First-principles data

[SevenNet-0 (machine-learned potential)] In2HfZrSi2 (P-3m1): mean atomic volume = 19 Å3/atom
[PBEsol] O3 Si1 Zn1 (R32, rhombohedral), -1% biaxial strain in the (0001) plane: mean atomic volume = 9 Å3/atom; vs observed: unstrained O3 Si1 Zn1 (C2/c): volume 11.05 Å³/atom (diffraction)
[AM05] CrMoN2 (P-3m1): mean atomic volume = 9 Å3/atom
[PBE] Al2 N1 P1 (P3m1, trigonal), at 15 GPa: mean atomic volume = 14 Å3/atom
[PBE] Ba4 Nb1 Sc1 Se8 (C2/m, monoclinic): mean atomic volume = 31 Å3/atom
[PBE+D3(BJ)] Re1 S8 Ta1 W2 (Pmm2, orthorhombic): mean atomic volume = 17 Å3/atom
[PET-OMat-S (machine-learned potential)] C2 Si1 Ta1 (P3m1, trigonal): mean atomic volume = 12 Å3/atom
[CHGNet 0.3.0 (machine-learned potential)] Cd1 Pb1 S1 Se1 (R3m, rhombohedral), -0.8% biaxial strain in the (0001) plane: mean atomic volume = 25 Å3/atom
[PET-OMAD-S (machine-learned potential)] Al4 As2 P1 Sb1 (I-4, tetragonal): mean atomic volume = 24 Å3/atom
[GFN1-xTB (tight binding)] Si5 Sn1 (Imm2, orthorhombic): mean atomic volume = 23 Å3/atom
[PBE+D3(BJ)] Ga4 Sn1 Te7 (P-3m1, trigonal): mean atomic volume = 27 Å3/atom
[PBE+D3(BJ)] TiSSe (R3m): mean atomic volume = 20 Å3/atom
[PBEsol] Cu1 F4 Sb1 (Cmmm, orthorhombic), at 12 GPa: mean atomic volume = 13 Å3/atom
[PW91] hexagonal close-packed Mo: mean atomic volume = 16 Å3/atom; vs observed: Mo (Im-3m): volume 15.57 Å³/atom (diffraction)
[PBE] As3 Bi1 S12 Zr2 (Pm, monoclinic): mean atomic volume = 32 Å3/atom
[PW91] Al3P2As (P3m1): mean atomic volume = 22 Å3/atom